Simulation summary

MACE-MPA-0 (machine-learned potential) predicts that the (10-10) surface of Ta2Fe3Co [P63/mmc] (8.1 Å film) has a γ_surf of 2.64 J/m². HISS+SOC predicts that the ordered Hf0.5Zr0.5B2 (11-20) surface [#191] (6.3 Å film) has a vacuum work function of 4.24 eV. r²SCAN gives BaCa3Sb2O [#107] an elastic tensor component C33 of 41.91 GPa, an elastic tensor component C44 of 22.34 GPa, a polycrystalline Poisson's ratio ν (Hill average) of 0.227, a longitudinal wave velocity of the polycrystalline aggregate of 4.150 km s⁻¹, a shear sound speed (polycrystalline) of 2.467 km s⁻¹ and a θD^el of 266.0 K. N12 gives Zr4Sn2CN [#164] a DOS near EF (about ±0.4 eV) of 0.422 states/eV per atom. HSE06 gives Sc2InN [#63] a calculated band gap Eg of 0.00 eV. r²SCAN gives the (0001) surface of η-TiNi3 [P63/mmc] (6.2 Å film) a γ_surf of 2.41 J/m². r²SCAN predicts that the (100) surface plane of iridium diboride (IrB2) [#59] (7.8 Å film) has a vacuum work function of 5.24 eV. BLYP gives Ta5NbC6 [#164] a DOS near EF (about ±0.4 eV) of 0.314 states/eV per atom. HSE06 gives a N substitutional on O (2-fold site) in SrAl2Ge2O8 [#147] (1 in 24) (remark: doubtful: it includes the strain energy of another functional's geometry) a ΔE_sub of 5.31 eV. r²SCAN predicts that an In substitutional on Sc (6-fold site) in Sc8C3NS3 [#166] (1 in 16) has a DOS near EF (about ±0.4 eV) of 0.300 states/eV per atom. HISS gives ordered ZnSiP1.5Sb0.5 [#5] a cell volume per atom of 20.6 Å³ per atom. HSE06 gives the La4Au2Ag3 (10-10) surface [#164] (8.8 Å film) a calculated band gap Eg of 0.00 eV. As measured, bulk ZrSSe (alloy, P-3m1) has a band gap of 1.32 eV (optical absorption). HSE06+D3 predicts that a 2D form of ZrSSe [#31] (2 layers) has a calculated band gap Eg of 1.45 eV. HSE06 gives a Ga substitutional on Mg in wurtzite magnesium selenide (1 in 24) a ΔE_sub of 2.68 eV. HISS gives the (110) surface plane of cesium hexachlororuthenate (Cs2RuCl6) [#225] (10.7 Å film) a net magnetic moment μ of 0.22 μB/atom. HSE06 gives a 2D form of Pd2Se3 an E_vac − E_VBM of 5.54 eV.